First-principles data

purple plague (AuAl2) was studied in optB88-vdW, where its DOS near EF (about ±0.4 eV) equals 0.337 states/eV per atom. Within DFT-HSE06, CoPtNi2 (space group P4/mmm) (remark: doubtful: it relaxed to a cell whose proportions differ from the given one's by over 8%; without LO-TO splitting) is found to have an ω_max(Γ) of 249 cm^-1. Within MACE-MPA-0 (machine-learned potential), NiPt5Fe2 (space group I4/mmm) (-3.6% biaxial strain in the (001) plane, other dimensions held) is found to have a strain energy per atom of 71.26 meV/atom and a mean biaxial stress (tension positive) of -24.23 GPa. LiTaF6 (space group Fm-3m) was studied in HSE06+BSE, where its binding energy of the first direct exciton equals 4.060 eV, its E_opt (first bright exciton) equals 5.195 eV and its real part of the complex refractive index at 589 nm with excitonic effects equals 1.511. SrRuIrS6 (space group P312) was studied in optB88-vdW (remark: doubtful: it relaxed to a cell whose proportions differ from the given one's by over 8%), where its atomic volume equals 21.2 Å³ per atom. Within optB86b-vdW, cubic Laves phase NbCo2 is found to have an atomic volume of 12.4 Å³ per atom. In the lab, it shows a volume of 12.95 Å³/atom (diffraction). half-Heusler TiPtGe (space group F-43m) was studied in DFT-r2SCAN, where its atomic volume equals 17.6 Å³ per atom. Within LDA+U, Y2PdAg (space group P4/mmm) (remark: doubtful) is found to have a DOS near EF (about ±0.2 eV) of 0.714 states/eV per atom. Within DFT-r2SCAN, CZTS (space group P-42m) (-3.6% biaxial strain in the (001) plane) (remark: without LO-TO splitting) is found to have an ω_max(Γ) of 347 cm^-1. In the lab, unstrained Cu2ZnSnS4 (I-4) shows a highest zone-centre phonon of 352 cm⁻¹ (single crystal, polarised Raman scattering). Within DFT-r2SCAN, CdHg2Se3 (space group P3m1) (remark: doubtful: two programs disagree under PBEsol) is found to have a lattice thermal conductivity (κxx + κyy + κzz)/3 at 300 K of 0.832 W/m·K, an in-plane (⊥ c) lattice thermal conductivity at 300 K of 0.866 W/m·K, a c-axis κ_lat at 300 K of 0.765 W/m·K and a direction-averaged lattice contribution to the thermal conductivity at 300 K with every element isotopically pure of 0.834 W/m·K. ordered BeZn1.5Cd0.5SeTe2 (space group C2) (+2% uniaxial strain along [100], other dimensions held) was studied in DFT-HSE06, where its calculated energy gap equals 2.11 eV. Within HSE03, Ir3Cu (space group R-3m) (on the lattice of Ir3Pt) is found to have a calculated energy gap of 0.00 eV. Within GFN1-xTB (tight binding), TiN (space group P-62m) (on the lattice of TiO) is found to have a lowest Γ-point phonon frequency excluding acoustic modes (imaginary reported as negative) of 132.2 cm^-1. rock-salt InSe (space group Fm-3m) was studied in DFT-r2SCAN, where its calculated energy gap equals 0.00 eV. In the lab, InSe (layered bulk crystal, polytype not specified, R3m) shows a band gap of 1.35 eV (optical transmission). Within DFT-PBEsol, Ba2ZrTaO6 (space group P4/mmm) is found to have a calculated energy gap of 0.00 eV. LiO (space group P42/mmc) was studied in DFT-PBEsol, where its mass per unit volume equals 1.838 g cm⁻³, its mean distance to the closest neighbouring atom equals 1.894 Å, its a equals 3.319 Å, its c equals 3.761 Å and its mean distance d_avg of the 4 nearest atoms from the Li site equals 1.908 Å. In experiments on LiO (P63/mmc), the density is 2.36 g/cm³ (given as specific gravity). InGa5Bi6 (space group P3m1) (at 4 GPa) was studied in DFT-r2SCAN, where its calculated energy gap equals 0.00 eV. Al2AsSb (space group Pmn21) (at 3 GPa) was studied in DFT-PBEsol, where its atomic volume equals 24.8 Å³ per atom. Within DFT-PBEsol, ordered Ba0.25Sr0.75O (space group Pm-3m) is found to have an atomic volume of 18.0 Å³ per atom. Within DFT-PBEsol, LaSi2NbO8 (space group I-4m2) is found to have a C33 of 434.4 GPa, a C44 of 53.85 GPa, a Poisson's ratio (Voigt–Reuss–Hill average) of 0.339, a longitudinal sound speed in the polycrystalline material of 7.485 km s⁻¹, a vt (polycrystal) of 3.696 km s⁻¹ and a θD from elastic constants of 542.8 K. In2Ga4P3Sb3 (space group P3m1) was studied in DFT-PBEsol, where its C44 equals 28.46 GPa, its Poisson's ratio (Voigt–Reuss–Hill average) equals 0.270, its Vickers hardness predicted by an empirical model equals 4.874 GPa, its longitudinal sound speed in the polycrystalline material equals 4.462 km s⁻¹, its vt (polycrystal) equals 2.504 km s⁻¹ and its θD from elastic constants equals 280.1 K. Cu2O (space group Fm-3m) was studied in DFT-PBEsol, where its atomic volume equals 10.8 Å³ per atom. When Cu2O (Pn-3m) is measured, the volume is 12.97 Å³/atom (diffraction). Mg4AgPt3Sb4 (space group P-43m) was studied in DFT-r2SCAN, where its atomic volume equals 21.2 Å³ per atom. Within DFT-PBEsol, Rb3ClI2 (space group P-3m1) is found to have a bulk modulus K of 12 GPa. Pt3Ag (space group Cmmm) was studied in r2SCAN+SOC, where its DOS near EF (about ±0.2 eV) equals 0.826 states/eV per atom and its mean carrier speed at the Fermi energy equals 4.578 10⁵ m/s. TiNbMoSi5 (space group P4/mmm) was studied in HSEsol, where its DOS near EF (about ±0.2 eV) equals 0.503 states/eV per atom. Ba2TiSnO6 (space group Fm-3m) was studied in TPSS, where its atomic volume equals 13.6 Å³ per atom. Within PET-OMat-S (machine-learned potential), NbNiPd (space group I4mm) is found to have a bulk modulus K of 188 GPa. TaHfWMo (space group F-43m) (on the lattice of TaNbWMo) was studied in DFT-HSE06, where its calculated energy gap equals 0.00 eV. Within PET-OMat-S (machine-learned potential), TiV2CN2 (space group P3m1) is found to have an atomic volume of 9.2 Å³ per atom. IrRhAl4 (space group C2/m) was studied in r2SCAN+SOC, where its DOS near EF (about ±0.2 eV) equals 0.194 states/eV per atom. Ti8In (space group I4/mmm) was studied in DFT-PBEsol (remark: without LO-TO splitting), where its ω_max(Γ) equals 261 cm^-1.